DFT results

| Compound | Symmetry | Case | expt. | Method | Remark | Result |
|---|---|---|---|---|---|---|
| chalcopyrite CdGeP2 | I-42d | ε_biax = +0.8% in the (110) plane | - | PET-OMAD-S (machine-learned potential) | - | E_strain 1.206 meV per atom; mean biaxial stress (tension positive) 1.066 GPa |
| MgHg3S4 | R3m | ε_biax = +0.8% in the (0001) plane | - | HSE06 hybrid DFT | - | calculated lowest direct bandgap 0.928 eV; E_strain 1.033 meV per atom; mean biaxial stress (tension positive) 0.823 GPa |
| Co4AgNi | P-6m2 | - | - | MACE-MPA-0 (machine-learned potential) | - | heat of formation 0.18 eV atom⁻¹ |
| C11H24Cl6Ga2Te2 | P-1 | pressure: 1 GPa | - | r2SCAN+D3(BJ) | - | direction-averaged hole mass mh (harmonic mean) 5.432 m_0 |
| In3Al2BP6 | P3m1 | pressure: 4.5 GPa | - | GFN1-xTB (tight binding) | - | cell volume per atom 21.3 A^3/atom |
| Mg4SeSTe2 | P1 | - | - | evGW@r2SCAN | - | calculated bandgap energy 3.71 eV |
| Cd5Hg3S8 | P3m1 | P3m1 order with 12% unlike pairs | - | PET-OMat-S (machine-learned potential) | - | relative energy vs. the P3m1 ordering with 25% heteroatomic pairs -0.536 meV per atom |
| V5InC2 | Immm | - | - | DFT (PBEsol) | - | heat of formation -0.32 eV atom⁻¹ |
| Cd4HgSTe4 | R3m | - | - | HSE06 hybrid DFT | - | electron effective mass m* 0.08 m_0 |
| W3Ir2Ni | P4/mmm | - | - | HSE06 hybrid DFT | - | heat of formation -0.12 eV atom⁻¹ |
| Rb2PdS2 | Cmc21 | - | - | DFT-LDA | - | calculated lowest direct bandgap 1.436 eV |
| Ti4RhCu | Cmmm | - | - | PET-MAD-S 1.6 (machine-learned potential) | - | Voigt–Reuss–Hill shear modulus 61.24 GPa; isotropic Young's modulus in the Voigt–Reuss–Hill (VRH) scheme 159.4 GPa; Poisson's ratio (Voigt–Reuss–Hill average) 0.301; longitudinal wave speed cL in a polycrystal 5.761 km s⁻¹; speed of sound (shear waves, polycrystal) 3.074 km s⁻¹; Debye characteristic temperature from elastic data 412.0 K |
| La5PSb4 | I4/mmm | ε_biax = +1.2% in the (001) plane | - | PET-OMat-S (machine-learned potential) | - | cell volume per atom 34.4 A^3/atom |
| MnNb2S4Se2 | P3m1 | in the ferromagnetic phase | - | HSE06 hybrid DFT | - | magnetic moment 0.51 Bohr magnetons per atom |
| Cs2NaZnF6 | Fm-3m | ε_biax = -0.5% in the (111) plane | - | r2SCAN meta-GGA | - | a-axis lattice constant 8.682 angstrom; D_calc 4.753 g/cm³; mean nearest-neighbour distance 2.227 angstrom; minimum first-shell coordination distance d_min of F 1.965 angstrom; distance from fluorine to the furthest atom in its first coordination sphere 1.965 angstrom; out-of-plane strain normal to (111) 0.360 % |
| Be2Ge2P3Bi | C2 | - | - | DFT (PBEsol) | doubtful: the gap is so narrow that the bands may be crossed or inverted | calculated bandgap energy 0.07 eV |
| NbMo2CrN4 | P3m1 | P3m1 site ordering, fraction of unlike pairs = 4% | - | PBEsol+DMFT | - | maximum PM-phase persistent d-shell moment 1.792 μ_B; largest instantaneous d-shell magnetic moment 2.423 μ_B |
| GeSb4S7 | P-3m1 | - | - | TASK | - | electron effective mass m* 0.28 m_0 |
| LaFeGe3 | I4mm | - | volume = 19.01 Å³/atom (295 K, diffraction) | r2SCAN meta-GGA | - | cell volume per atom 18.7 A^3/atom |
| alpha-quartz SiO2 | P3221 | - | static permittivity = 4.5 (quartz, approximate) | r2SCAN+D3(BJ)-ATM | - | ε(0) 4.5 |
| Ba2CaMoO6 | C2/m | - | Ba2CaMoO6 (Fm-3m): volume = 14.71 Å³/atom (diffraction) | DFT (PBEsol) | - | cell volume per atom 14.6 A^3/atom |
| B11 TiAu | P4/nmm | -0.8% uniaxial deformation along [001] | - | r2SCAN-L | - | average DOS within approximately ±0.2 eV of the Fermi level 0.526 states/eV per atom; mean magnitude of the group velocity on the Fermi surface 3.959 10⁵ m/s; E_strain 0.358 meV per atom; uniaxial stress σ (positive in tension) -0.757 GPa |
| MgAlAsSe | R3m | - | - | r2SCAN meta-GGA | - | Debye characteristic temperature from elastic data 326.0 K |
| La2GaTe | P4/mmm | - | - | HSE06 hybrid DFT | - | cell volume per atom 32.6 A^3/atom |
| Be2F3I | Cm | - | - | r2SCAN+D3(BJ) | - | calculated bandgap energy 5.55 eV |
| YO2 | C2/m | - | - | HSE12s | - | calculated lowest direct bandgap 6.333 eV; median optical transition energy 12.13 eV |
| Ta2NbSiC4 | P3m1 | - | - | PET-OMat-S (machine-learned potential) | - | cell volume per atom 13.4 A^3/atom |
| Mn2Co3Si | P63/mmc | lattice fixed to that of Ti2Co3Si | - | DFT (PBEsol) | - | elastic constant C13 90.06 GPa; elastic constant C33 249.4 GPa; elastic constant C44 63.02 GPa; max. atomic spin moment ms 3.324 μ_B; Poisson's ratio (Voigt–Reuss–Hill average) 0.312; longitudinal wave speed cL in a polycrystal 5.587 km s⁻¹ |
| GeS2 | I-42d | -1.5% uniaxial deformation along [001] | - | SCAN | - | calculated lowest direct bandgap 3.136 eV |
| Be2Zn2STe3 | R3m | [11-20], [0001] shear strain component = +1.12% | - | r2SCAN meta-GGA | - | E_strain 0.276 meV per atom; τ_shear 0.339 GPa |
| Au5Li | P-62m | - | - | PET-OMat-S (machine-learned potential) | without LO-TO splitting | ω_max(Γ) 272 1/cm |
| SrO2 | I4/mmm | +2% uniaxial deformation along [100] | - | r2SCAN+SOC | - | E_strain 2.436 meV per atom; uniaxial stress σ (positive in tension) 2.826 GPa |